crystal	symmetry	system	theory	remark	result	measured
rhombohedral Ni3La	R-3m	ε_biax = +0.5% in the (0001) plane	PBEsol	-	calculated band gap 0.0 eV	-
orthorhombic ZnCdO2	Pmc2_1	ε_biax = +1.5% in the (010) plane	PBEsol	-	energy relative to the unstrained cell 2.163 meV/atom; mean in-plane stress, positive in tension 1.786 GPa	-
orthorhombic Ti2PbSrO6	Pmm2	ε_biax = -0.75% in the (010) plane	PBE	doubtful	hole mass (harmonic mean over directions) 0.884 m_e	-
Sb2Se2Te	-	2D form, isotropic in-plane strain of -1.6%	PBE+D3(BJ)	doubtful	ionization energy 5.2 eV	-
trigonal Au2InSb3	P3m1	-	PET-OMAD-S (machine-learned potential)	-	elastic constant C44 2.40 GPa	-
hexagonal CdCaGeP2	P6_3mc	-	PBE	-	lowest optical phonon at the zone centre (negative if imaginary) 32.95 cm⁻¹	-
orthorhombic Al4NiCo2Ir	Pmm2	-	PBEsol	-	net moment 0.0 μB/atom	-
monoclinic NiSc3Si3	C2/m	ε_biax = -4.5% in the (001) plane	PBEsol	-	lattice constant a 9.291 Å; lattice constant b 3.767 Å; lattice constant c 13.00 Å; density 4.281 g/cm³; mean distance to the nearest neighbour 2.452 Å; shortest distance from Ni to its first shell of neighbours 2.231 Å	-
NbCrTe4	-	2D form	PBE	-	density of states within about 0.2 eV of the Fermi level 0.442 states/eV per atom; spin polarisation near the Fermi level -17.67 %; largest spin moment on one atom 2.673 μB	-
Cd4Zn2Se3Te3	Cm	-3.6% uniaxial strain along [010], other dimensions held	PBE	-	hole mass (harmonic mean over directions) 0.152 m_e; uniaxial stress, positive in tension -2.489 GPa	-
MoSeTe	P-6m2	-	LDA	-	energy of formation -0.4 eV/atom	-
trigonal TiTa2C3	P-3m1	ε_biax = -0.75% in the (11-20) plane	PBE	-	lattice constant a 3.127 Å; lattice constant c 7.603 Å; density 11.43 g/cm³; mean distance to the nearest neighbour 2.195 Å; shortest distance from C to its first shell of neighbours 2.182 Å; longest distance from C to its first shell of neighbours 2.234 Å	-
Nb2WCN2	Pm	-	r²SCAN	-	mean distance from the Nb site to its first shell of neighbours 2.140 Å	-
LuAlO3	R3c	-	SevenNet-0+D3(BJ) (machine-learned potential)	-	energy of formation -3.5 eV/atom	-
rutile GeO2	P42/mnm	+3% biaxial strain in the (001) plane	rigid-ion Morse (force field)	-	volume 10 Å³/atom	unstrained GeO2 (P42/mnm): volume 9.23 Å³/atom (diffraction)
Ge2SeTe	-	2D form, ΔL/L_0 = +2% along the in-plane direction orthogonal to a shortest lattice vector, other dimensions clamped	GLLB-SC	-	hole mass (harmonic mean over directions) 0.216 m_e	-
beta-CuSe	-	+2.25% [001] uniaxial strain, lateral dimensions fixed	MS2	-	density of states within about 0.4 eV of the Fermi level 0.350 states/eV per atom	-
orthorhombic MoW2O9	Cmmm	(001) plane strained biaxially by -4.5%, remaining dimensions unchanged	PET-OMat-S (machine-learned potential)	-	energy relative to the unstrained cell 92.17 meV/atom; mean in-plane stress, positive in tension -23.13 GPa	-
Al2SeS	R3m	-	PBEsol+D3(BJ)	-	energy of formation -0.8 eV/atom	-
rhombohedral Al2YLaO6	R32	-	GW (G0W0@PBE)	-	calculated smallest direct gap 6.970 eV	-
AgCuAl2	Pmm2	+4.5% uniaxial strain along [001], other dimensions held	r²SCAN	-	density of states within about 0.2 eV of the Fermi level 0.249 states/eV per atom; mean Fermi velocity 8.513 10⁵ m/s; uniaxial stress, positive in tension 5.850 GPa	-
orthorhombic VTiSi4	F222	under 1.5 GPa	PBE	-	volume 13 Å³/atom	-
trigonal Ge4S7Se	P3m1	ε_biax = +3% in the (0001) plane	PBE+D3(BJ)	-	energy relative to the unstrained cell 16.77 meV/atom; mean in-plane stress, positive in tension 4.533 GPa	-
rhombohedral Bi2V2SrO7	R32	-	PBE+U	-	largest spin moment on one atom 1.820 μB	-